PET-OMat-S (machine-learned potential) gives Fe₃Co₅ (space group Pmm2) a shear modulus (Hill average) of 139.4 GPa, a Young's modulus (Hill average) of 358.3 GPa, a Poisson's ratio (Hill average) of 0.285, a longitudinal speed of sound in a polycrystal of 6.962 km/s, a transverse speed of sound in a polycrystal of 3.815 km/s and an elastic Debye temperature of 587.4 K.

PBEsol predicts that TiTa3Co8 (space group P-4m2) has a net moment of 0.19 μB per atom.

HSE06@PBE gives MgSnO₂ (space group P4mm) a calculated band gap of 2.26 eV.

PBEsol gives an ultrathin sheet of HgSbSe₂S a mean electron mass of 0.14 electron masses.

rVV10 predicts that PbSnO₂ (space group P4mm) has a calculated smallest direct gap of 1.869 eV.

PBEsol predicts that InAl7N8 (space group P3m1) (-2% biaxial strain in the (10-10) plane) (remark: doubtful) has an energy relative to the unstrained cell of 10.69 meV/atom.

PBEsol predicts that HfZrO4 (space group Pmmn) (+1.6% uniaxial strain along [100]) (remark: doubtful) has a hole mass (harmonic mean over directions) of 1.166 m_e.

MACE-MPA-0 (machine-learned potential) predicts that Ga₂Al₂As₃Sb (space group Pm) has a lowest optical phonon at the zone centre (negative if imaginary) of 60.17 cm⁻¹.

SevenNet-l3i5 (machine-learned potential) predicts that ScGa₃O₆ (space group Cm) has a volume of 11.6 Å³ per atom.

PBEsol gives Si₄C₃Ge (space group Amm2) a lattice constant a of 3.169 Å, a lattice constant b of 6.681 Å, a lattice constant c of 9.459 Å, a density of 3.666 g/cm³ and a mean distance to the nearest neighbour of 1.954 Å.

PBE predicts that PbB₂SnO₆ (space group R-3) has a volume of 12.6 Å³ per atom.

LAK predicts that rock-salt AgBr (space group Fm-3m) (at 1.5 GPa) has a volume of 25.4 Å³ per atom. Experimentally, AgBr (Fm-3m) at ambient pressure has a volume of 24.04 Å³/atom (diffraction).